Calculations on Mg3Cd5Se16 in P1 with HSE06 yield a calculated Eg of 1.9 eV.

Calculations on Rb2NiAs2 in Cmcm with HSE06 with spin-orbit coupling yield a calculated Eg of 1.6 eV.

Calculations on HfNbC2 in I41/amd with r2SCAN yield a calculated Eg of 0.0 eV.

As measured, Sn0.75Ge0.25S (Pnma) has a band gap of 1.27 eV (nanostructure, diffuse reflectance). With r2SCANh, we obtain for ordered Sn0.75Ge0.25S in R3 a calculated Eg of 2.1 eV.

With r2SCAN, we obtain for K2Tl2Al3Si3O12Cl in P23 a calculated Eg of 4.8 eV.

Experimentally, MoTe2 (phase not stated) has a band gap of 1.0 eV (layer-type structure). Calculations on Td-molybdenum ditelluride with HSE06 yield a calculated Eg of 0.0 eV.

Calculations on K2BaTiO4 in Pnma with HSE06+D3 yield a calculated Eg of 3.8 eV.

With HSE06, we obtain for K2CaSi4 in Pmmn a calculated Eg of 2.0 eV.

Calculations on intermetallic FePd2Be15 in P3m1 with PBEsol yield a calculated Eg of 0.0 eV.

With r2SCANh, we obtain for indium titanate in Pnma a calculated Eg of 3.6 eV.

Experimentally, MnO (Fm-3m) has a band gap of 3.7 eV. With HSE06, we obtain for MnO in I-4m2 a calculated Eg of 1.8 eV.

With r2SCANh, we obtain for copper zinc platinum oxide (Cu5ZnPt2O8) in Immm a calculated Eg of 1.4 eV.

Calculations on GaSiAsSe in R3m with HSE06 yield a calculated Eg of 1.3 eV.

Calculations on cesium potassium antimonide (CsKSb) in R-3m with HSE06 yield a calculated Eg of 0.8 eV.

With r2SCAN, we obtain for strontium lanthanum carbide (Sr3La4C14) in Immm a calculated Eg of 0.0 eV.

With r2SCAN0, we obtain for Rb3Ba2ReO4(AsO4)2 in I41/acd a calculated Eg of 4.4 eV.

With HSE06, we obtain for calcium magnesium cadmium oxide (CaMgCd2O4) in Pmn21 a calculated Eg of 2.9 eV.

Calculations on rhodium iridium sulfide (Rh3IrS6) in P-1 with HSE06 yield a calculated Eg of 1.2 eV.

With HSE06, we obtain for MgInAsSe in P3m1 a calculated Eg of 1.3 eV.

With HSE06, we obtain for molybdenum sulfide (Mo4S7) in Pm a calculated Eg of 0.1 eV.

Calculations on La4LuBiV6O24 in F222 with HSE06 yield a calculated Eg of 4.4 eV.

With HSE06, we obtain for ScGaAl2O6 in Pna21 a calculated Eg of 6.0 eV.

With DD-RSH-CAM with spin-orbit coupling, we obtain for Zn2BeTe3 in Cmc21 a calculated Eg of 2.7 eV.

Calculations on Cs2LiTaO4 in Cmc21 with HSE06 yield a calculated Eg of 5.6 eV.